tetragonal perovskite KNbO3, +1% uniaxial strain along [001] by HSE06 → volume per atom 13.1 Å³/atom [experiment: unstrained KNbO3 (P4mm): volume = 12.98 Å³/atom (diffraction)]
cubic MoP2 (Fd-3m, #227) by rev-vdW-DF2 → volume per atom 47.1 Å³/atom
monoclinic Ba2Ag2Se3 (C2/m, #12) by SevenNet-0 (machine-learned potential) → volume per atom 29.3 Å³/atom
tetragonal LaGa3Al (I4mm, #107) by OFR2 → volume per atom 20.2 Å³/atom